DFT results

Fe5Ga (space group C2/m), uniaxial strain ∥ [010]: +2.4% / HSE / total magnetic moment per atom: 2.34 μB per atom
MnCo2Sn (space group Fm-3m), sheared by +1.12% between the [110] and [001] axes / PBEsol+SOC / total magnetic moment per atom: 1.26 μB per atom; vs expt.: unstrained MnCo2Sn (Fm-3m): saturation moment per atom 1.225 μB (polycrystal, 4.2 K, magnetisation at 70 kOe)
PrMn2Si2 (space group I4/mmm) / HSE / total magnetic moment per atom: 1.81 μB per atom
CsCl-type FeV, -3% (001) biaxial strain, out-of-plane dimension fixed / r2SCAN+SOC (remark: doubtful) / total magnetic moment per atom: 0.41 μB per atom; vs expt.: unstrained FeV (Pm-3m): saturation moment per atom 0.41 μB (saturation magnetisation)
L12 CrPd3, uniaxial strain ∥ [001]: -1% / r2SCAN+rVV10 / total magnetic moment per atom: 0.00 μB per atom
NiPd3Co4 (space group C222) / GGA-PBEsol / total magnetic moment per atom: 1.11 μB per atom
manganese(II) hexafluorotitanate (space group R-3), constrained to the MnNiF6 lattice / HSE / total magnetic moment per atom: 0.62 μB per atom
L12-ordered Fe3Pt, under biaxial strain of +1.2% in the (110) plane / DFT-LDA / total magnetic moment per atom: 2.03 μB per atom; vs expt.: unstrained Fe3Pt (Cu3Au (L1_2) type, ordered, Pm-3m): saturation moment per atom 2.2 μB (extrapolated to 0 K, magnetization)